First-principles data

zinc blende MgTe by hybrid DFT (HSE06) => cell volume per atom 33.7 Å^3/atom [measured: MgTe (P63mc): volume 32.42 Å³/atom (diffraction)]
barium nickel trioxide [Pm-3m] by hybrid DFT (HSE06) (remark: doubtful) => cell volume per atom 12.3 Å^3/atom [measured: BaNiO3 (P63mc): volume 13.20 Å³/atom (diffraction)]
monoclinic In<sub>2</sub>Au<sub>6</sub>Ge [C2/m] by SevenNet-l3i5 (machine-learned potential) => cell volume per atom 19.6 Å^3/atom
trigonal Zn<sub>4</sub>CdMgO<sub>6</sub> [P3m1] by DFT (r2SCAN) => cell volume per atom 12.5 Å^3/atom
orthorhombic SnGe<sub>2</sub>SiO<sub>8</sub> [Cmmm] by rigid-ion Morse (force field) => cell volume per atom 9.7 Å^3/atom
Ti4FeAu3 [P4/mmm], -0.75% biaxial strain in the (110) plane by EAM (force field) => cell volume per atom 16.9 Å^3/atom
cubic In<sub>2</sub>Ti<sub>6</sub>O [Fm-3m] by hybrid DFT (HSE06) => cell volume per atom 15.9 Å^3/atom
cubic ordered Cs<sub>0.75</sub>Rb<sub>0.25</sub>Cl [Im-3m] by DFT-PBEsol => cell volume per atom 32.8 Å^3/atom